We ran DFT-PBEsol on LaScAl2O6 (Imm2) and found that its cell volume per atom is 10.2 Å3/atom.

When NbCd3 (Pm-3m) is calculated with MS0, the cell volume per atom is 19.2 Å3/atom. When it is measured, the volume is 18.72 Å³/atom (diffraction).

We ran DFT-PBEsol on Mg6Ir4ZnCdSi4 (Cm) and found that its cell volume per atom is 16.3 Å3/atom.

We ran MACE-MPA-0 (machine-learned potential) on ordered Mo0.5W0.5C (P-6m2) and found that its cell volume per atom is 10.3 Å3/atom.

We ran PET-OMAD-S (machine-learned potential) on Sr4In4AsP3 (Pm) and found that its cell volume per atom is 27.3 Å3/atom.

When LaCuCoP2 (I-4m2) is calculated with DFT-PBEsol, the cell volume per atom is 15.3 Å3/atom.

When TaPtSi (Pnma) is calculated with GAM, the cell volume per atom is 14.8 Å3/atom.

We ran SOGGA on Ti2Nb3Ru5 (P4/mmm) (pressurized to 10 GPa) and found that its cell volume per atom is 14.2 Å3/atom.

When In2Al3AsP4 (R3m) (-1.6% (0001) biaxial strain) is calculated with MACE-MPA-0 (machine-learned potential), the cell volume per atom is 22.9 Å3/atom.

When stillwellite-type barium borophosphate is calculated with MACE-MPA-0 (machine-learned potential), the cell volume per atom is 13.4 Å3/atom. As measured, BaBPO5 (P3221) has a volume of 12.75 Å³/atom (diffraction).

When Pd7PbSb2 (Fmmm) is calculated with r2SCAN-L, the cell volume per atom is 18.7 Å3/atom.

We ran PET-OMat-S (machine-learned potential) on A15 V3Pt (Pm-3n) (+1% biaxial strain in the (001) plane) and found that its cell volume per atom is 14.1 Å3/atom. Measurements on unstrained V3Pt (Pm-3n) find a volume of 13.89 Å³/atom (diffraction).

When gadolinium(III) hydride (GdH3) (P6_3/mmc) (-1% (0001) biaxial strain) is calculated with PET-OMat-S (machine-learned potential), the cell volume per atom is 9.9 Å3/atom. Measurements on unstrained GdH3 (P-3c1) find a volume of 10.13 Å³/atom (diffraction).

When MgIn2SiN4 (I-42m) is calculated with M06-SX, the cell volume per atom is 12.8 Å3/atom.

When aluminium monotelluride (AlTe) (C2/m) is calculated with DFT (LDA), the cell volume per atom is 29.5 Å3/atom.

We ran hybrid DFT (HSE06) on MnPtCu2 (P4/mmm) (pressurized to 2.5 GPa) and found that its cell volume per atom is 13.5 Å3/atom.

When HgCl2 (P-3m1) is calculated with r2SCAN+D3(BJ) (remark: doubtful: two programs disagree under rev-vdW-DF2), the cell volume per atom is 25.6 Å3/atom. When HgCl2 (Pnma) is measured, the volume is 27.37 Å³/atom (diffraction).

When PdPtGe (P6_3mc) (-2.4% (0001) biaxial strain) is calculated with DFT (r2SCAN), the cell volume per atom is 15.9 Å3/atom.

When CuSnBi (R-3m) (pressurized to 3 GPa) is calculated with hybrid DFT (HSE06), the cell volume per atom is 23.5 Å3/atom.

We ran DFT-PBEsol on Zr2Ta5 (I4/mmm) and found that its cell volume per atom is 18.9 Å3/atom.

We ran r2SCAN+rVV10 on BaMg2Ag3 (P4/mmm) and found that its cell volume per atom is 21.9 Å3/atom.

We ran SevenNet-l3i5 (machine-learned potential) on Cr2Pt3 (I4/mmm) and found that its cell volume per atom is 14.1 Å3/atom.

We ran DFT (r2SCAN) on ordered Mg0.5Zn0.5O (C2/m) (-1.5% (001) biaxial strain) and found that its cell volume per atom is 9.3 Å3/atom.

When ZrPt7 (Fm-3m) is calculated with GFN1-xTB (tight binding), the cell volume per atom is 18.2 Å3/atom.